Simulation summary

Within r²SCAN, Na5Li2P5O16 in C2/c is found to have a high-frequency dielectric constant ε_∞ of 2.29.

tetragonal LiCu2S2 in I-42d was studied in r²SCAN, where its net spin moment equals 0.00 μB/atom.

Within HSE, tetragonal CsBaLaF6 in I4mm is found to have a calculated E_g^dir of 7.48 eV.

NaCl-type AgI (temperature: 300, carriers: holes, doping: 19) was studied in r2SCAN's bands with HSE06's correction to the gap (with spin-orbit coupling), where its calculated band gap with SOC equals 1.50 eV. Measurements on AgI (phase not stated) find a band gap of 2.8 eV (298 K).

monoclinic RhI3 in C2/m was studied in r2SCAN+rVV10, where its electron band mass equals 1.58 m0.

Within r²SCAN, ThZnAsN in R-3m is found to have a calculated E_g of 0.97 eV.

trigonal K2B2P2O7 in P-3m1 was studied in r2SCAN+rVV10, where its net spin moment equals 0.00 μB/atom.

tetragonal VO(AsO4) in P4/n was studied in r2SCAN+rVV10, where its total (electronic + ionic) dielectric constant equals 15.5.

Within optB86b-vdW, trigonal YCuCl in P-3m1 is found to have an E_exf per unit area of 16.7 meV Å⁻².

Within r2SCAN, static, by perturbation theory, rhombohedral KBiTi2O6 in R3 is found to have a powder d_eff in the static limit of 16.46 pm/V and a static-limit second-order nonlinear coefficient d for identical polarisations at the optimum orientation of 26.00 pm/V.

Na3TmHg2Pb2 in R-3m was studied in r²SCAN, where its E_f equals -0.32 eV atom⁻¹.

Within r²SCAN, orthorhombic FeRhIr4 in Cmmm is found to have an atomic volume of 13.8 A^3/atom.

Within r²SCAN, orthorhombic Ca(OH)F in Pnma is found to have a volumetric mass density of 2.48 g/cm3, an energy relative to the most stable decomposition products of 21 meV atom⁻¹ and a crystal binding energy relative to isolated atoms of 4.87 eV atom⁻¹.

Within r2SCAN, for the best-conducting or the mean polarisation, monoclinic Ca2Pd2Ga in C2/c is found to have a lowest plasmon energy for the electric field along the most conductive direction or averaged over directions of 10.74 eV.

Within r2SCAN+rVV10, rhombohedral Hg7Sb2 in R-3m is found to have an E_f of 0.07 eV atom⁻¹.

ScTeI in Pmmn was studied in vdW-DF3-opt2, where its volumetric mass density equals 5.05 g/cm3 and its energy relative to the most stable decomposition products equals 8 meV atom⁻¹.

Within r²SCAN, V2H in P42/nnm is found to have a highest Γ-point phonon frequency without LO–TO splitting of 1705 1/cm, a wavenumber of the softest optical phonon of 186 1/cm and a vibrational frequency of hydrogen moving in phase with its own copies of 1516 1/cm.

Ti4Mo2ZnGe in P4/mmm was studied in r²SCAN, where its net spin moment equals 0.00 μB/atom.

Within anisotropic Eliashberg theory in PBEsol, cubic LaPdH3 in Pm-3m is found to have an anisotropic Eliashberg T_c of 0.2 K.

rhombohedral Zn3WO6 in R-3 was studied in HSE, where its calculated E_g equals 3.98 eV.

antiperovskite Sc3AlN was studied in r²SCAN, where its electron-phonon resistivity at 300 K equals 22.7 μΩ-cm. In the lab, Sc3AlN (Pm-3m) shows a resistivity of 41.2 μΩ cm (single crystal, film, 295 K).

tetragonal AuPH2 in I-42d was studied in r2SCAN+rVV10, where its net spin moment equals 0.00 μB/atom.

Within r²SCAN, distorted 1T-NbTe2 is found to have an atomic volume of 27.6 A^3/atom. When it is measured, the volume is 26.20 Å³/atom (diffraction).

Within r2SCAN+D4, SiI2 in R-3m is found to have a net spin moment of 0.00 μB/atom.

Within HSE, tetragonal BaLa2S4 in I-42d is found to have a calculated E_g of 3.03 eV.

Within a calculation of effective masses (r2SCAN on HSE06's structure, without spin-orbit coupling), tetragonal Li5Al3Si2P2 in P42/nmc is found to have an energy separation between the VBM and the opposite-spin valence band edge of 0.00 eV and a r2SCAN mean effective mass m* of the heavier carrier type of 0.45 m0.

sulvanite Cu3NbSe4 was studied in r2SCAN+rVV10, where its calculated E_g^dir equals 1.94 eV. Measurements on it find a smallest direct gap of 2.45 eV (powder, optical absorption).

monoclinic NaHoTi2O6 in P21/m was studied in r²SCAN (remark: without LO-TO splitting), where its ω_max(Γ) equals 811 1/cm.

orthorhombic Li2Cd2AlP3 in Imm2 was studied in r2SCAN, averaged at 300 K, where its average hole effective mass equals 0.40 m0.

Within r²SCAN, zinc-blende CuCl is found to have an electron band mass of 0.29 m0. Measurements on it find an electron mass of 0.5 m_e (quoted handbook value).

monoclinic IrSi3P3 in Cm was studied in r2SCAN+rVV10, where its calculated E_g equals 1.50 eV. As measured, it has a smallest direct gap of 1.8 eV (powder, diffuse reflectance).

Within r2SCAN+rVV10, double perovskite K2LiAlH6 is found to have a volumetric mass density of 1.69 g/cm3, an energy relative to the most stable decomposition products of -23 meV atom⁻¹ and a crystal binding energy relative to isolated atoms of 2.50 eV atom⁻¹. When K2LiAlH6 (R-3m) is measured, the density is 1.571 g/cm³.